VMo3S8 (Imm2) / GFN1-xTB (tight binding) (remark: doubtful: it relaxed to a cell whose proportions differ from the given one's by over 8%) / volume 17.2 Å3/atom
RuGeS4 (Cmmm), external pressure of 2.5 GPa / DFT (PBEsol) / volume 17.6 Å3/atom
HfNbN2 (C2/m) / DFT (PBEsol) / volume 11.2 Å3/atom
LaTaO4 (P-4m2), at 4 GPa / PET-OMAD-S (machine-learned potential) / volume 12.2 Å3/atom [observed: LaTaO4 (Cmc21) at ambient pressure: volume 13.70 Å³/atom (diffraction)]
Ni4N (P-43m), biaxially strained by +1% in the (001) plane / DFT (PBE) / volume 10.8 Å3/atom
4H-ZnS, biaxially strained by +0.8% in the (10-10) plane / DFT (PBEsol) / volume 19.4 Å3/atom [observed: unstrained ZnS (4-layer polytype, P63mc): volume 19.81 Å³/atom (diffraction)]
InGa2AlO6 (R3), uniaxially strained by +1.5% along [1-100] / MACE-MPA-0 (machine-learned potential) / volume 10.5 Å3/atom
HfSnO4 (Cmmm), external pressure of 2.5 GPa / DFT (PBE) / volume 12.5 Å3/atom
Si8Ge3C3Sn2 (P3m1), uniaxially strained by +1% along [0001] / DFT (PBE) / volume 18.9 Å3/atom
Li2AgIn (F-43m) / MACE-MPA-0 (machine-learned potential) / volume 18.1 Å3/atom [observed: volume 17.74 Å³/atom (diffraction)]
half-Heusler ScNiSb (F-43m) / MACE-MPA-0 (machine-learned potential) / volume 19.0 Å3/atom
Li2GeO3 (Cmc2_1), biaxially strained by -0.5% in the (010) plane / PET-OMat-S+D3(BJ) (machine-learned potential) / volume 10.5 Å3/atom [observed: unstrained Li2GeO3 (Cmc21): volume 10.66 Å³/atom (diffraction)]
NbTaCSi (R3m) / DFT (PBE) / volume 14.2 Å3/atom
Au4VO4 (I-42m), uniaxially strained by +3% along [001] / DFT (PBEsol) / volume 15.0 Å3/atom
Sb2Se3 (Pnma), -1.5% uniaxial strain along [001] / PBE+D3(BJ) / volume 26.2 Å3/atom [observed: unstrained Sb2Se3 (Pnma): volume 26.92 Å³/atom (diffraction)]
CdI2-type HfSe2 / r2SCAN+D3(BJ) / volume 25.2 Å3/atom
Mg2Zn2S3Se (P3m1), biaxially strained by -1.6% in the (0001) plane / DFT (PBEsol) / volume 21.2 Å3/atom
double perovskite Sr2CuWO6 / WC (remark: doubtful) / volume 12.3 Å3/atom [observed: volume 12.40 Å³/atom (diffraction)]
Li3Cd (Fm-3m) / SCAN / volume 17.8 Å3/atom
BaSrHfTiO6 (Pmmm) / DFT (PBEsol) / volume 13.1 Å3/atom
rhombohedral LaFeO3 / SevenNet-0 (machine-learned potential) / volume 12.5 Å3/atom [observed: LaFeO3 (Pnma): volume 12.11 Å³/atom (diffraction)]
Hf2ZrTi2N5 (R3m), biaxially strained by +0.75% in the (0001) plane / DFT-LDA / volume 10.5 Å3/atom
Cd3S2Se (P3m1) / DFT (PBEsol) / volume 25.9 Å3/atom
gamma-Ni / DFT (PBEsol) / volume 10.4 Å3/atom [observed: volume 10.94 Å³/atom (diffraction)]
CdZn2O3 (Cm), uniaxially strained by +0.75% along [100] / DFT (PBE) / volume 13.8 Å3/atom
InHgAsS3 (Cc), biaxially strained by +0.75% in the (001) plane / DFT (PBE) / volume 26.7 Å3/atom
HfSi2C3 (P3m1) / PET-MAD-S 1.6 (machine-learned potential) / volume 12.2 Å3/atom
zinc-blende GaP (F-43m) / PBE+D3(BJ) / volume 20.4 Å3/atom [observed: volume 20.24 Å³/atom (diffraction)]
Ga2AlBN4 (Pm) / PET-OMat-S (machine-learned potential) / volume 9.9 Å3/atom
Ru2B3 (P63/mmc), -1% biaxial strain in the (0001) plane / DFT (r2SCAN) / volume 9.2 Å3/atom [observed: unstrained Ru2B3 (P63/mmc): volume 9.36 Å³/atom (diffraction)]
Fe2Ni (P-3m1), -2% biaxial strain in the (0001) plane / EAM (force field) / volume 11.1 Å3/atom
Ba3PdCrO6 (C2/c) / PBE+U / volume 16.1 Å3/atom